First-principles data

At the DFT (PBEsol) level, trigonal AlY2InN4 (space group No. 156) (P3m1-ordered, unlike-pair fraction 10%) shows a total energy with respect to the P3m1 configuration with 40% unlike-atom pairs of -12.50 meV atom⁻¹. At the DFT-LDA level, trigonal Zr2S2SeTe (space group No. 156) shows an E_f of -1.2 eV atom⁻¹. At the DFT (PBE) level, antifluorite Li2S (space group No. 225) shows an electron effective mass m* of 0.41 m_e. At the r2SCAN meta-GGA level, cubic SnPbSr2O6 (space group No. 225) (remark: doubtful) shows a hole effective mass mh* harmonically averaged over directions of 1.089 m_e. At the DFT (PBE) level, Pt3NiSi4 (space group Cmc21) (-1% biaxial strain in the (001) plane) shows an average DOS within approximately ±0.4 eV of the Fermi level of 0.254 states/eV per atom. According to PET-OMat-S (machine-learned potential), AuCu3-type In3Y (space group No. 221) has an isotropic shear modulus μ (Hill approximation) of 17.97 GPa, a VRH Young's modulus of 48.16 GPa, an elastic tensor component C11 of 67.78 GPa, an elastic tensor component C12 of 41.23 GPa, an elastic tensor component C44 of 22.02 GPa and a polycrystalline Poisson's ratio ν (Hill average) of 0.340. According to PET-OMat-S+D3(BJ) (machine-learned potential), trigonal Bi2SnSb2Te7 (space group No. 164) (at 1 GPa) has an atomic volume of 32 A^3/atom. According to DFT (PBE), rhombohedral Al2CuIrSc4 (space group No. 166) (-0.5% (0001) biaxial strain) has an atomic volume of 18 A^3/atom. At the DFT (PBE) level, WMoN2 (space group P-3m1) (+1% biaxial strain in the (0001) plane) shows a lattice strain perpendicular to the (0001) planes of -0.626 %. At the PET-MAD-S 1.6 (machine-learned potential) level, tetragonal In2SbAs (space group No. 122) shows an atomic volume of 32 A^3/atom. At the DFT (PBEsol) level, AuCo2Sn (space group P-6m2) (no spin) shows a unit cell dimension a of 3.917 angstrom, a c-axis lattice parameter of 4.779 angstrom, a density of 11.34 g cm⁻³ and a mean nearest-neighbour distance of 2.437 angstrom. At the PET-OMat-S (machine-learned potential) level, tetragonal Al6TaTi (space group No. 123) shows an E_f of -0.4 eV atom⁻¹. According to WC, cubic Rh2Ca (space group No. 227) has an average DOS within approximately ±0.2 eV of the Fermi level of 1.068 states/eV per atom. At the DFT (PBE) level, tetragonal Ba2PNbO6 (space group No. 123) shows an average DOS within approximately ±0.2 eV of the Fermi level of 0.063 states/eV per atom. At the DFT (PBE) level, beta-NaFeO2-type ZnGeN2 (-1.5% (100) biaxial strain) shows a unit cell dimension a of 5.573 angstrom, a lattice parameter b of 6.402 angstrom, a c-axis lattice parameter of 5.175 angstrom, a density of 5.972 g cm⁻³, a mean nearest-neighbour distance of 1.913 angstrom and a shortest N–neighbor distance in the first coordination shell of 1.871 angstrom. Experiment gives ZnGeN2 (Pna21) a = 5.45 Å (powder, neutron diffraction, on the paper's own axes). According to HSE06@PBE, tetragonal Zn4GeSiO8 (space group No. 82) (uniaxial strain ∥ [001]: -0.75%) has a computed direct gap Eg,dir of 4.362 eV. According to EAM (force field), β-AlNi (uniaxial strain ∥ [001]: -1.6%) (remark: without LO-TO splitting) has a top zone-centre optical mode of 325 cm-1. According to BLYP+D3, trigonal Zn2Mg2S3Se (space group No. 156) (+2.4% biaxial strain in (10-10), no Poisson relaxation) has a hole effective mass mh* harmonically averaged over directions of 0.624 m_e, a strain energy per atom of 11.44 meV atom⁻¹ and a mean in-plane stress (negative in compression) of 3.283 GPa. At the DFT-LDA level, cubic Ti2CaGeO6 (space group No. 225) (same cell size and shape as CaTi2SnO6) shows an electron effective mass m* of 0.54 m_e. According to r2SCAN meta-GGA, tetragonal Pd3Co2Si10 (space group No. 139) (-1.6% (001) biaxial strain) has an average DOS within approximately ±0.4 eV of the Fermi level of 0.262 states/eV per atom, a strain energy per atom of 2.699 meV atom⁻¹ and a mean in-plane stress (negative in compression) of -1.639 GPa. According to PET-OMat-S (machine-learned potential), monoclinic InSc3Y2As6 (space group No. 8) has a compression modulus of 74 GPa. At the PBE+D3(BJ) level, trigonal NbInS2Se2 (space group No. 156) shows an atomic volume of 21 A^3/atom. At the SCAN level, tetragonal Pb2SnS3 (space group No. 139) (uniaxial strain ∥ [001]: -0.75%) shows an atomic volume of 26 A^3/atom. According to DFT (PBEsol), antifluorite Rb2Te (space group Fm-3m) has a computed direct gap Eg,dir of 2.143 eV.